Calculated properties

With PBE, we obtain for A15 Mo3Ga an atomic volume of 15 A^3/atom. In the lab, it shows a volume of 15.05 Å³/atom (45 K, diffraction).
With PBE+D3(BJ), we obtain for ordered Hg0.5Mg0.5Se0.5Te0.5 (Pmm2) an atomic volume of 31 A^3/atom.